Calculated properties

formula & symmetry & case & theory & theoretical electronic band gap [eV] & experiment \\
\hline
BaSc2HfO6 & R32 & - & HSEsol & 4.2 & - \\
high quartz (SiO$_{2}$) & - & under biaxial strain of +1.2% in the (0001) plane & PBE0@PBE & 8.1 & unstrained SiO2 (amorphous, fused silica): band gap 8.9 eV \\
cubic perovskite LaAlO$_{3}$ & - & uniaxial ε_[001] = +3%, ε$_{⊥}$ = 0 & GW (G0W0 from PBE) & 4.3 & unstrained LaAlO3 (R-3c): band gap 5.6 eV (single crystal, optical measurement) \\
orthorhombic Hf1 O8 Zr3 & Amm2, orthorhombic & under biaxial strain of +1.5% in the (001) plane & HSE06@PBE & 5.9 & - \\
In1 P1 & - & - & r²SCAN & 1.0 & band gap 1.35 eV (cubic (-43m)) \\
orthorhombic Hf1 Nb1 O8 Zr2 & Pmm2, orthorhombic & -1.6% axial strain in the [001] direction & GGA-PBEsol & 0.0 & - \\
trigonal Mo1 Se4 W1 & P-3m1, trigonal & - & PBE+D3(BJ) & 0.8 & Mo0.5W0.5Se2 (monolayer, P63/mmc): optical gap 1.57 eV (monolayer, 300 K, photoluminescence) \\
tetragonal Ba3 O2 Te1 & I4/mmm, tetragonal & - & HSE06@PBE & 2.1 & - \\
tetragonal Cs1 Li1 O6 Ta2 & P4/mmm, tetragonal & - & HSE06@PBE & 3.7 & - \\
rhombohedral Ni1 O3 Sn1 & R3c, rhombohedral & - & r²SCAN & 1.4 & - \\
orthorhombic Au2 P1 Pb1 Sb1 & Amm2, orthorhombic & - & DFT-LDA & 0.0 & - \\
orthorhombic Mo1 Si6 W2 & C222, orthorhombic & sheared by +6.75% between the [100] and [001] axes & DFT-LDA & 0.0 & - \\
rhombohedral BaTiO$_{3}$ & - & - & HSEsol & 4.0 & BaTiO3 (perovskite, P4mm): band gap 3.3 eV (approximate) \\
rhombohedral As1 Br1 Mg2 & R3m, rhombohedral & - & r²SCAN & 0.5 & - \\
Ba2ZnWO6 & Fm-3m & - & r²SCAN & 3.4 & - \\
monoclinic Ga3 In1 O6 & Cm, monoclinic & under 12 GPa pressure & HSE06@PBE & 3.9 & In0.5Ga1.5O3 (alloy, monoclinic beta-Ga2O3 type (dominant), C2/m): band gap 4.55 eV (film) \\